GGA-PBEsol predicts that the Ni-Cu-Al compound Ni₂Cu₄Al₉ (P-3m1, trigonal) (at p = 15 GPa) has a volume of 12.9 A^3/atom.
HSE predicts that CaSeO₃ (P2₁/c, monoclinic) ((010)-plane biaxial strain: +0.75%) has a calculated minimum vertical band gap of 6.032 eV.
In experiments on NdNbO4 (I41/a), the volume is 13.63 Å³/atom (diffraction). GGA-PBEsol predicts that the neodymium niobium oxide NdNbO₄ (I4₁/a, tetragonal) has a volume of 13.0 A^3/atom.
r2SCAN+SOC predicts that TiMo15 (Pm-3m) (remark: doubtful) has a density of states within about 0.4 eV of the Fermi energy of 0.499 states/eV per atom.
vdW-DF-C09 predicts that InHSe (P-1, triclinic) has a formation energy of -0.33 eV per atom.
OFR2 gives the Ta-Zn compound TaZn₇ (Fm-3m, cubic) (uniaxial [111] strain of -1.5%) a density of states within about 0.2 eV of the Fermi energy of 0.270 states/eV per atom and a uniaxial stress (tension positive) of -2.350 GPa.
r²SCAN predicts that the Ca-Pt-Au compound Ca₆Pt₂Au (P-31m, trigonal) (in the unit cell of Sr₆Pt₂Au) has a density of states within about 0.2 eV of the Fermi energy of 0.596 states/eV per atom.
HSE predicts that ordered Ga₀.₂Al₀.₈N (I-4, tetragonal) has a calculated minimum vertical band gap of 4.962 eV.
GGA-PBEsol gives the scandium niobium oxide ScNbO₄ (Cmmm, orthorhombic) (uniaxial [100] strain of -1.6%) a lowest ω_opt(Γ) (< 0 if imaginary) of -137.4 cm^-1, an average ε_∞ of 5.815 and a zero-frequency electronic refractive index (directional average) of 2.411.
HSE predicts that Cs₂BaGe₂Te₄ (C2/m, monoclinic) has a calculated minimum vertical band gap of 1.182 eV.
HSE predicts that the sodium vanadium nitride NaVN₂ (Fd-3m, cubic) has a Poisson's ratio ν_H in the Hill approximation of 0.413, a longitudinal sound speed in the polycrystalline material of 7.680 km/s, a speed of sound (shear waves, polycrystal) of 2.950 km/s and a Θ_D (elastic) of 388.9 K.
GGA-PBEsol gives the Ni-Cu compound NiCu₉ (Cm, monoclinic) a volume of 11.2 A^3/atom.
HSE gives Y₂AsBi (P4/mmm, tetragonal) a density of states within about 0.2 eV of the Fermi energy of 0.066 states/eV per atom.
HSE gives the lutetium iron cobalt carbide LuFe₂CoC (P4/mmm, tetragonal) (in the unit cell of ScFe₂CoC) (remark: doubtful: a control may not isolate what it is meant to, or may not be quite as described) a net magnetization of 1.23 μB/atom.
r2SCAN-L predicts that the copper tantalum niobium antimonide CuTaNbSb₃ (I2₁2₁2₁, orthorhombic) (remark: doubtful: it includes the strain energy of another functional's geometry) has a formation energy of -0.11 eV per atom.
GGA-PBEsol gives Cd2SeTe (P4/nmm) (-1.5% uniaxial strain along [100]) a volume of 24.5 A^3/atom.
GGA-PBEsol gives GaNi6Si (P4/mmm) a calculated band-gap energy of 0.00 eV.
GGA-PBEsol gives Ir3Ni2GeSi4 (Amm2) a volume of 13.8 A^3/atom.
HSE gives the Ca-La-Rh-Sn compound Ca₃LaRh₄Sn₈ (Cm, monoclinic) (at p = 1 GPa) a density of states within about 0.4 eV of the Fermi energy of 0.298 states/eV per atom.
r²SCAN predicts that the barium lead titanium oxide BaPbTi₂O₆ (Amm2, orthorhombic) (at p = 10 GPa) has a volume of 11.9 A^3/atom.
DFT-LDA gives ordered BaMg₀.₇₅Zn₀.₂₅ (P4/mmm, tetragonal) ((001)-plane biaxial strain: -1.2%) a volume of 35.0 A^3/atom.
r2SCAN+D3(BJ) gives K₂TlPO₄ (Imm2, orthorhombic) ((001)-plane biaxial strain: +1.5%) a calculated minimum vertical band gap of 4.208 eV.
GGA-PBEsol predicts that the zirconium cobalt germanide ZrCo₂Ge₃ (I4/mmm, tetragonal) ((001)-plane biaxial strain: -3%) has a volume of 14.4 A^3/atom.
r²SCAN predicts that the hafnium gold copper carbide Hf₄AuCuC₂ (P-6m2, hexagonal) has a ρ of 13.15 g/cc, an average nearest-neighbor distance ⟨d_NN⟩ of 2.420 Å, a lattice parameter a of 3.269 Å, a cell parameter along the c axis of 13.63 Å and an average distance from the Cu site to its 12 nearest neighbors of 3.016 Å.
N12 predicts that SrCaIrAuIn₄ (P1, triclinic) ((001)-plane biaxial strain: +2%) has a density of states within about 0.4 eV of the Fermi energy of 0.492 states/eV per atom.
MACE-MPA-0 (machine-learned potential) gives the Mg-Zr-Ir-Rh compound MgZrIrRh (P-42m, tetragonal) (remark: without LO-TO splitting) a maximum zone-center phonon frequency (no LO-TO splitting) of 324 cm^-1.
GGA-PBEsol predicts that KLaHf2O6 (Amm2) has an effective mass of electrons of 0.62 m0.
GGA-PBEsol predicts that Zr₂Ti₂Si₃GeTe₄ (Cc, monoclinic) has a ρ of 6.581 g/cc, an average nearest-neighbor distance ⟨d_NN⟩ of 2.700 Å, a lattice parameter a of 17.86 Å, a length of lattice vector b of 7.312 Å, a cell parameter along the c axis of 7.309 Å and a β (conventional cell) of 90.03 °.
revTPSS predicts that rock-salt HfN (Fm-3m) (-1.2% uniaxial strain along [111]) has a density of states within about 0.2 eV of the Fermi energy of 0.299 states/eV per atom, an average v_F of 10.86 10⁵ m/s, an energy difference ΔE with respect to the unstrained lattice of 1.732 meV/atom and a uniaxial stress (tension positive) of -3.958 GPa.
r²SCAN gives ZrNbSiGe (Pmmm, orthorhombic) ((100)-plane biaxial strain: +1%) a density of states within about 0.2 eV of the Fermi energy of 0.535 states/eV per atom, an average v_F of 5.647 10⁵ m/s, an energy difference ΔE with respect to the unstrained lattice of 2.070 meV/atom and a ⟨σ_∥⟩ (tension positive) of 2.002 GPa.
rev-vdW-DF2 gives AuNCO (Pm) (on the lattice of AgNCO) an average nearest-neighbor distance ⟨d_NN⟩ of 1.430 Å and an average distance from the Au site to its 2 nearest neighbors of 2.093 Å.
r2SCAN+rVV10 predicts that C₆H₈Br₂N₂Ni (P2/c, monoclinic) (in the unit cell of C₆H₈Cl₂N₂Ni) (remark: doubtful) has a reciprocal of the direction-averaged inverse hole effective mass of 2.489 m0.